First-principles data

When Mg3Mn3CoO8 in C2/m is calculated with PBE+U, the net spin moment is 0.27 Bohr magnetons per atom.

When MgZnSiO4 in I212121, orthorhombic (ε = +1.5% along [010], all other strain components zero) is calculated with MACE-MPA-0 (machine-learned potential), the strain energy is 1.045 meV atom⁻¹ and the applied uniaxial stress (σ > 0 for tension) is 1.913 GPa.

When Ni2InSb in Pmn21 (+1% uniaxial strain along [100]) is calculated with GGA-PBE, the cell volume per atom is 17.1 Å³ per atom.

We ran MACE-MPA-0 (machine-learned potential) on InGaAsSb in R3m, rhombohedral and found that its cell volume per atom is 30.2 Å³ per atom.

We ran r²SCAN on VCr2Ta3C6 in P3, trigonal and found that its near-Fermi-level density of states (DOS, window half-width ≈ 0.4 eV) is 0.432 states/eV per atom.

We ran rev-vdW-DF2 on N2OCl in R-3m, rhombohedral and found that its density ρ is 2.504 g/cm^3, its average nearest-neighbor distance is 1.948 Å, its a-axis length is 2.928 Å, its c lattice constant is 42.58 Å and its mean bond length between the Cl site and its 6 nearest neighbours is 2.928 Å.

When Ir2RhAl3 in P4/mmm, tetragonal is calculated with GGA-PBE, the Hill-averaged shear modulus G_H is 107.7 GPa, the Hill-averaged Young's modulus is 277.4 GPa, the C11 is 345.3 GPa, the C12 is 153.6 GPa, the C13 is 160.3 GPa and the C33 is 329.1 GPa.

We ran GGA-PBEsol on B2 VMn and found that its a-axis length is 2.837 Å, its density ρ is 7.702 g/cm^3, its average nearest-neighbor distance is 2.457 Å, its d_min(Mn–first shell) is 2.457 Å and its longest Mn–neighbour distance in the first coordination sphere is 2.457 Å. Measurements on it find a = 2.904 Å (powder, X-ray Debye-Scherrer).

We ran GW (G0W0@PBE) on CsCaH3 in Pm-3m (+2% biaxial strain in the (111) plane, other dimensions held) and found that its theoretical smallest direct gap is 5.397 eV.

When PbHgSe2 in P-6m2 is calculated with PBE+D3(BJ), the cell volume per atom is 33.8 Å³ per atom.

We ran GGA-PBEsol on NbSiAs in P4/nmm, tetragonal (remark: without LO-TO splitting) and found that its highest Γ-point phonon frequency is 428 cm^-1.

When Cu2InScO4 in P-3m1, trigonal is calculated with GGA-PBEsol, the enthalpy of formation is -1.81 eV atom⁻¹.

We ran PET-OMat-S (machine-learned potential) on ZrSn2PtSe8 in C2/m, monoclinic (+4.5% shear, axes [001] and [010]) and found that its strain energy is 2.214 meV atom⁻¹ and its shear stress is 0.599 GPa.

We ran GGA-PBE on Sc4Ni7Si2 in Pbam and found that its a-axis length is 6.281 Å, its b is 15.31 Å and its c lattice constant is 3.796 Å.

When Ti3CN2 in C2/m, monoclinic is calculated with AM05, the theoretical bandgap energy is 0.00 eV.

When Cu12AlZnBi2 in P-6m2 (-2.4% uniaxial strain along [11-20], other dimensions held) is calculated with GGA-PBEsol, the average nearest-neighbor distance is 2.539 Å, the d_min(Al–first shell) is 2.607 Å and the longest Al–neighbour distance in the first coordination sphere is 2.744 Å.

We ran PET-OMat-S (machine-learned potential) on FeNi5 in P-3m1, trigonal (uniaxially strained by +2.4% along [0001]) and found that its strain energy is 6.003 meV atom⁻¹ and its applied uniaxial stress (σ > 0 for tension) is 7.240 GPa.

When Au2Pb in Fd-3m is calculated with r²SCAN (remark: doubtful: differences from other cells or methods may come from unequal k-meshes, smearings or other settings), the bulk elastic modulus is 95 GPa.

When Fe2IrPdNi4 in Pmmm, orthorhombic is calculated with GGA-PBEsol, the cell volume per atom is 11.8 Å³ per atom.

When AlGaN2 in P3m1, trigonal is calculated with GW (G0W0@PBE), the theoretical bandgap energy is 4.06 eV.

We ran HSEsol on Ga2InN3 in P-3m1, trigonal and found that its theoretical bandgap energy is 1.60 eV.

When a nanosheet of indium monosulfide (InS) (in the unit cell of InSe) is calculated with GGA-PBEsol, the directional harmonic mean hole mass ⟨1/m_h*⟩⁻¹ is 0.529 m_e.

When willemite-II silicon nitride in I-43d, cubic is calculated with HSE06@PBE, the theoretical bandgap energy is 5.50 eV. In the lab, Si3N4 (amorphous) shows a band gap of 5.0 eV (stoichiometric).

When Au4SnSb in R3, rhombohedral is calculated with LAK, the near-Fermi-level density of states (DOS, window half-width ≈ 0.2 eV) is 0.370 states/eV per atom.